C10H9ClN2O in P-1, triclinic by r2SCAN+D4 (remark: doubtful: it includes the strain energy of another functional's geometry) => formation energy -0.15 eV per atom
AgPt3Cu2Al3 in Pmm2 by SCAN => calculated band gap 0.00 eV
Zr4Ru8SnGe3 in Pm-3m by PET-OMat-S (machine-learned potential) => bulk modulus 199 GPa
HgTe in F-43m by DFT (PBEsol) => energy relative to the P63/mmc structure -149.3 meV/atom
C4H4O2 in P2_1, monoclinic by r2SCAN+D3(BJ) (remark: doubtful: two programs disagree under rVV10) => volume 9.8 Å³ per atom; vs measured: volume = 10.67 Å³/atom (226 K, diffraction)
MoCo2NiSi5 in Cm, monoclinic by r2SCAN meta-GGA (remark: doubtful: the gap is so narrow that the bands may be crossed or inverted) => calculated smallest direct gap 0.539 eV
V2W3O12 in Pbcn, orthorhombic by r2SCAN meta-GGA => formation energy -2.39 eV per atom
BaIrSiO6 in P312, trigonal, +6.75% shear, axes [0001] and [11-20] by r2SCAN meta-GGA => mean distance to the nearest neighbour 1.899 Å, shortest distance from Ba to its first shell of neighbours 2.607 Å, longest distance from Ba to its first shell of neighbours 2.800 Å
Sc4Al3Ge in Pmm2, orthorhombic by MACE-MPA-0 (machine-learned potential) => volume 20.4 Å³ per atom
HfTiTe4 in Imma, orthorhombic by r2SCAN+rVV10 (remark: doubtful: it includes the strain energy of another functional's geometry) => energy relative to the P2/c structure 28.14 meV/atom
FeIr2Ge in Fm-3m, cubic by DFT (PBEsol) => magnetic moment 0.90 μB per atom
Sc3Ga2Al2N7 in R3m, rhombohedral by DFT (PBEsol) => calculated band gap 0.64 eV